First-principles data

## TaW2MoS8 [Pmm2], +0.8% uniaxial strain along [100]
PBE+D3(BJ) results
average DOS within approximately ±0.4 eV of the Fermi level: 0.218 states/eV per atom
ΔE vs. the undeformed cell: 0.710 meV/atom
uniaxial stress (+ tensile, − compressive): 1.721 GPa

## CuH (copper hydride) [P6$_{3}$mc]
PBE results
cell volume per atom: 8 Å³ per atom
expt.: volume = 8.36 Å³/atom (diffraction)

## SnGeTe2 [R-3m], +2% uniaxial strain along [11-20]
PET-OMat-S (machine-learned potential) results
ΔE vs. the undeformed cell: 1.640 meV/atom
uniaxial stress (+ tensile, − compressive): 0.888 GPa

## β-NaFeO2-type magnesium silicon nitride, +1% biaxial strain in the (010) plane
PBEsol results
largest Mg–ligand distance in the first coordination shell: 2.134 angstrom
strain perpendicular to the (010) plane: -0.840 %

## Zn$_{6}$K$_{2}$O$_{7}$ [P4$_{2}$/mnm], +1.5% biaxial strain in the (100) plane, other dimensions held
SevenNet-l3i5 (machine-learned potential) results
ΔE vs. the undeformed cell: 1.349 meV/atom
mean biaxial stress (tension positive): 2.314 GPa

## B2 NiSi [Pm-3m]
RPBE results
calculated energy band gap: 0.0 eV
expt.: NiSi (Pnma): band gap = 0 eV (a metal, no gap)

## GaAl2P2As [Imm2]
PET-MAD-S 1.6 (machine-learned potential) results
ΔE$_{f}$: -0.6 eV per atom

## InLi$_{3}$ [I4/mmm], on the lattice of Li3Al
PET-MAD-S 1.6 (machine-learned potential) results
lowest zone-center optical phonon frequency (negative if imaginary): 190.7 1/cm

## ScB$_{2}$AlN$_{4}$ [P$\bar{4}$2m]
PBEsol results
single-crystal elastic constant C13: 167.0 GPa
single-crystal elastic constant C33: 454.4 GPa
single-crystal elastic constant C44: 35.12 GPa

## β-hafnium nitride iodide
PBE+D3(BJ) results
electron effective mass: 1.02 m_0

## PdFe$_{7}$ [Im$\bar{3}$m]
MACE-MPA-0 (machine-learned potential) results
cell volume per atom: 12 Å³ per atom

## CTiO$_{4}$ [F$\bar{4}$3m]
PBE results
electron effective mass: 2.58 m_0